First-principles data

Ta2O5 (space group Pbam) (+1% uniaxial strain along [100]) was studied in HSE06@PBE, where its calculated band gap equals 4.85 eV. Experiment gives unstrained Ta2O5 (phase not stated) a band gap of 4.2 eV (300 K).
copper thiochromite (space group #141) was studied in optB88-vdW, where its calculated band gap equals 0.00 eV. In experiments on CuCr2S4 (spinel, Fd-3m), the band gap is 0 eV (metallic, no gap).
Within LDA, MgGa2HfO6 (space group R3) (-1.5% uniaxial strain along [0001]) is found to have a calculated band gap of 3.68 eV.
Within HSE12s, Fe4NiPt4 (space group #139) is found to have a calculated band gap of 0.00 eV.
Within HSE06, Ca2PtCuAl4 (space group Amm2) is found to have a calculated band gap of 0.00 eV.
InAl5P2As4 (space group P3m1) (at 1 GPa) was studied in DD-RSH-CAM, where its calculated band gap equals 1.36 eV.
CdAsI (space group P21/m) (on the lattice of CdSbI) was studied in LDA, where its calculated band gap equals 0.00 eV.
Fe2Si2Th (space group #139) was studied in LDA, where its calculated band gap equals 0.00 eV.
Within r²SCAN, chromium antimonate (space group #65) is found to have a calculated band gap of 0.75 eV.
Nb2S6W (space group #187) (at 1.5 GPa) was studied in rev-vdW-DF2, where its calculated band gap equals 0.00 eV.
Within HSE06, double perovskite Ba2LuO6Ru (P-1 symmetry prior to optimization) (remark: not the ground state) is found to have a calculated band gap of 2.07 eV.
Within r²SCAN, AgAl2Cu3Ni2 (space group #160) is found to have a calculated band gap of 0.00 eV.
Cd7S3Te4 (space group R3m) was studied in r²SCAN, where its calculated band gap equals 0.41 eV.
ClO4Sb2Y (space group #123) was studied in HSE06, where its calculated band gap equals 1.64 eV.
NaSnF2Cl (space group P21/m) was studied in PBEsol, where its calculated band gap equals 3.42 eV.
SrNiCuAu (space group Pm) (-0.5% biaxial strain in the (100) plane) was studied in HSE06, where its calculated band gap equals 0.00 eV.
beta-dimolybdenum nitride (uniaxially strained by +2.4% along [110], zero transverse strain) was studied in r²SCAN, where its calculated band gap equals 0.00 eV. Measurements on unstrained Mo2N (phase not stated) find a band gap of 0 eV (a metal, no gap).
Hf2Se7TeZr2 (space group #8) was studied in HSE12s, where its calculated band gap equals 0.35 eV.
Within HSE06, C2Sc2Ta (space group #15) (-3% biaxial strain parallel to (001), zero out-of-plane strain) is found to have a calculated band gap of 0.00 eV.
GeHfPt (space group #62) (same cell size and shape as WPtGe) was studied in r²SCAN, where its calculated band gap equals 0.00 eV.
Within HSE06, Na2NiO4Pb (space group #10) is found to have a calculated band gap of 2.23 eV.
Within OFR2, LiTaS3 (space group Pnma) is found to have a calculated band gap of 0.71 eV.
niobium carbide (space group #71) was studied in HISS, where its calculated band gap equals 0.00 eV. Measurements on NbC (Fm-3m) find a band gap of 0 eV (a metal, no gap).
CaIr3NbTa (space group #139) was studied in PBEsol+DMFT, where its calculated band gap equals 0.00 eV.